Computed values

According to DFT-LDA, TiRu2P2 (No. 139) (lattice fixed to that of ScRu2P2) has a calculated band gap of 0.00 eV. At the GW (G0W0@HSE06) level, Al3GaGeAs2Se (No. 8) shows a calculated band gap of 2.06 eV. At the AM05 level, YMoN3 (No. 11) shows a calculated band gap of 1.20 eV. At the HSE06 hybrid DFT level, RuIr2Cu (P4/mmm) shows a calculated band gap of 0.00 eV. At the HSE06 hybrid DFT level, zirconium molybdate (No. 15) (uniaxial strain ∥ [100]: +2%, transverse dimensions constant) shows a calculated band gap of 4.30 eV. According to BEEF-vdW, CsAlSe3 (Cc) (+1.6% biaxial strain in the (001) plane) has a calculated band gap of 1.78 eV. At the sX-LDA level, GeSi2 (No. 141) (uniaxial strain ∥ [100]: +2%, transverse dimensions constant) shows a calculated band gap of 0.62 eV. At the optB88-vdW level, AgMg2Ga (No. 160) shows a calculated band gap of 0.00 eV. According to HSE06+D3(BJ), Zr2SnS2Se4 (No. 156) has a calculated band gap of 0.74 eV. At the MS-B86bl level, MoFe3Si2 (No. 123) (uniaxial strain ε = -0.8% along [001]) shows a calculated band gap of 0.00 eV. At the HISS+SOC level, CdHg4Zn3S8 (No. 160) shows a calculated band gap of 1.53 eV. At the HSE06 hybrid DFT level, lithium oxide (No. 136) (ε_biax = -3.6% in the (110) plane, all other strains zero) shows a calculated band gap of 5.07 eV. Experiment gives unstrained Li2O (Fm-3m) a band gap of 8.0 eV. At the HSE06 hybrid DFT level, PtNi3 (No. 166) (+3% shear, axes [1-100] and [0001]) (remark: doubtful: the cell isn't fully relaxed) shows a calculated band gap of 0.00 eV. According to HISS, La3FeSb (No. 99) has a calculated band gap of 0.00 eV. At the HISS level, MgAuZn2Se4 (No. 121) (ε_biax = +2.4% in the (001) plane) shows a calculated band gap of 0.00 eV. At the rSCAN level, MgAgCu2 (No. 119) shows a calculated band gap of 0.00 eV. At the rev-vdW-DF2 level, ScGa2Al2N5 (R3m) (+1% biaxial strain in the (0001) plane, other dimensions held) shows a calculated band gap of 2.47 eV. According to DD-r²SCANH, Sc2InGaN4 (P3m1) (-0.8% uniaxial strain along [0001]) has a calculated band gap of 2.66 eV. At the DFT (PBEsol) level, CsRb2InBr3Cl (No. 6) (ε_biax = -0.8% in the (001) plane) shows a calculated band gap of 3.14 eV. At the PBEsol+SOC level, MnGe2SeTe2 (No. 156) (remark: not the ground state) shows a calculated band gap of 0.00 eV. According to HSE06 hybrid DFT, MnCo (No. 51) (ε_biax = +0.5% in the (001) plane) has a calculated band gap of 0.00 eV. At the HSE06 hybrid DFT level, LaZnN (No. 131) shows a calculated band gap of 0.00 eV. According to HSE06 hybrid DFT, Ag2ZnSiS2Se2 (No. 5) has a calculated band gap of 1.84 eV. According to HSE06 hybrid DFT, CsAuSe3 (No. 15) (+1.2% shear, axes [001] and [010]) has a calculated band gap of 1.51 eV. At the HSE06 hybrid DFT level, CaSn2S3 (No. 139) shows a calculated band gap of 0.58 eV. According to HSE06+D3, SiCl3 (R-3) has a calculated band gap of 6.40 eV. At the HSE12s level, Sr3Fe2PbO9 (P-3m1) shows a calculated band gap of 0.00 eV. According to r²SCAN+rVV10+SOC, PbCdS2 (No. 38) (remark: doubtful: the gap is so narrow that the bands may be crossed or inverted) has a calculated band gap of 0.03 eV. According to SCAN0, FrCsAt2 (No. 123) (ε_biax = +0.8% in the (001) plane) has a calculated band gap of 4.48 eV. According to DFT (PBEsol), Ca4Zn2NiRu3 (No. 8) has a calculated band gap of 0.00 eV. According to AM05, Pt2Cu5Ni (No. 139) (ε_biax = +2% in the (100) plane, all other strains zero) has a calculated band gap of 0.00 eV. According to DFT (PBEsol), CaH2CdO2Cl2 (No. 156) has a calculated band gap of 3.28 eV.